First-principles data

EuPt2Si2 (C2/m) by GGA-PBEsol => a 5.597 Å, unit-cell edge length b 9.961 Å, unit cell dimension c 4.183 Å
K₃Na₃As₂PH₃ (#146) by DD-RSH-CAM => calculated band gap E_g 2.00 eV
cadmium diarsenide (CdAs₂) (#98), Li substitutional on Cd, on 1 of 8 sublattice sites by HSE06 hybrid DFT => calculated largest spacing between adjacent energy levels near the Fermi level 1.115 eV, calculated highest occupied to lowest unoccupied eigenvalue gap 0.000 eV [measured: undoped CdAs2 (I4122): band gap = 1.0 eV (approximate value, crystalline)]
TaWIr₆ (#123), neutral antisite Ta on the Ir sublattice (site 1 of 2), 32-atom supercell by r²SCAN+SOC => N(E) within ~0.4 eV of E_F 0.440 states/eV per atom
KLiZnTe₂(1 0 0) (#119), 17.3 Å slab by r²SCAN+D3(BJ)-ATM => EA 2.70 eV
ScTi₂Co₃ (#123), Ir substitutional on Co (13-fold site), on 1 of 12 sublattice sites by PBEsol+DMFT => maximum long-time d-shell magnetic moment in the paramagnetic phase 0.480 μ_B, largest instantaneous d-shell magnetic moment 1.620 μ_B
RbCaBrI₂(0 1 0) (#11), 6.9 Å slab by r2SCAN meta-GGA => calculated E_g^dir 3.985 eV
Mg₄Ce₂PtCu (#38) by PET-OMat-S (machine-learned potential) => bulk modulus B_0 63 GPa
K3LaF6 (C2/m) by GGA-PBEsol => lowest zone-centre optic mode frequency (negative when imaginary) -39.82 cm⁻¹
Sr₈Ag(0 0 1) (#139), 6.6 Å slab by HSE06 hybrid DFT => calculated band gap E_g 0.00 eV
Nb₂CoAl₃(101̄0) (#194), 8.9 Å slab by GGA-PBEsol => N(E) within ~0.2 eV of E_F 0.616 states/eV per atom
Ba2Sr2SeTe3 (Cmmm) by HSE06 hybrid DFT => atomic volume 38.9 A^3/atom
2H-niobium(IV) sulfide (#194), Ir substitutional on Nb, on 1 of 8 sublattice sites by rVV10 (remark: doubtful: the cells may differ in a second way, such as a distortion that only some of them made, so their differences needn't come from the stated change) => N(E) within ~0.4 eV of E_F 0.422 states/eV per atom
MgGa₂Te₄ (#166), 2D sheet, 2L by r²SCAN+D3(BJ) => energy of cleavage 0.25 J m-2
Hg₂Mg₃STe₃Se (#6) by HSE06 hybrid DFT => calculated band gap E_g 0.25 eV
Ti₃Pd₄Ag (#51), Zn substitutional on Pd (site 2 of 2), on 1 of 16 sublattice sites by GGA-PBEsol => substitution energy E_sub 0.68 eV
Ba₃Au₄Al₄ (#121) by GGA-PBEsol => N(E) within ~0.4 eV of E_F 0.645 states/eV per atom
CdZn₂O₃(1 0 0) (#119), 9.9 Å slab by HSE06 hybrid DFT => surface energy 0.89 J m-2
dipalladium silicide (Pd₂Si) (#225), (3 1 1) face, 11.9 Å slab by r²SCAN+SOC => surface energy 1.57 J m-2
A15 triniobium germanide, Li substitutional on Nb, on 1 of 24 sublattice sites by PET-OMat-S (machine-learned potential) => substitution energy E_sub 0.85 eV
Cd₅SeTe₄(1 0 0) (#44), 9.1 Å slab by HSE06 hybrid DFT => calculated band gap E_g 2.18 eV [measured: bulk Cd5SeTe4 (alloy, F-43m): band gap = 1.43 eV (photoluminescence)]
Be2Si2NAs3 (C2) by GGA-PBEsol => atomic volume 15.5 A^3/atom
Ta₂BSe₂ (#166), 2D sheet, 1L nanosheet by TASK (remark: doubtful) => work function 5.12 eV
Ca₂PdCu₄Ge₃ (#115), neutral Ge vacancy (5-fold site), 30-atom simulation cell, with respect to the elemental phases by r2SCAN meta-GGA => formation enthalpy 1.11 eV
HfSnS₃Se (#156), As substitutional on S (site 4 of 6), on 1 of 18 sublattice sites by HSE06+D3(BJ) (remark: doubtful: a hybrid seldom loses a moment, so this one has probably kept a false state from its start) => calculated largest spacing between adjacent energy levels near the Fermi level 1.266 eV, calculated highest occupied to lowest unoccupied eigenvalue gap 0.000 eV, total spin moment m_s of the cell 0.000 μ_B, highest spin magnetic moment among all atomic sites 0.000 μ_B
Ba₂GaBi₅ (#107), Al substitutional on Ga, on 1 of 4 sublattice sites by optB88-vdW (remark: doubtful: it includes the strain energy of another functional's geometry) => substitution energy E_sub 0.31 eV
Mo₃VSe₈ (#44), neutral Se vacancy (site 4 of 4), 24-atom supercell by HSE12s => total spin moment m_s of the cell 0.666 μ_B, highest spin magnetic moment among all atomic sites 1.704 μ_B
alpha-cristobalite silicon(IV) oxide(1 0 1) (#92), 4.1 Å slab by HSE06 hybrid DFT (remark: doubtful) => calculated band gap E_g 7.28 eV [measured: bulk SiO2 (quartz, P3121): band gap = 9.0 eV (approximate)]
BeCdHgTe₃(0 1 0) (#8), 6.5 Å slab by HISS+SOC => EA 3.37 eV
Zr₂AuAg (#123) by r²SCAN+SOC => N(E) within ~0.2 eV of E_F 1.097 states/eV per atom, mean Fermi velocity ⟨v_F⟩ 4.437 10⁵ m/s
Nb₃Co₈Al (#156) by GGA-PBEsol => a 4.682 Å, unit cell dimension c 7.610 Å
Ca₆Sn₂NF (#225) by r2SCAN meta-GGA => strong optical absorption onset E_onset at 10 μm⁻¹ 1.188 eV, reflectance R at λ = 589 nm 36.75 %, index of refraction n for 589 nm light 3.511, Im(ñ) at 589 nm 1.362, index of refraction n for 193 nm light 0.886, Im(ñ) at 193 nm 1.691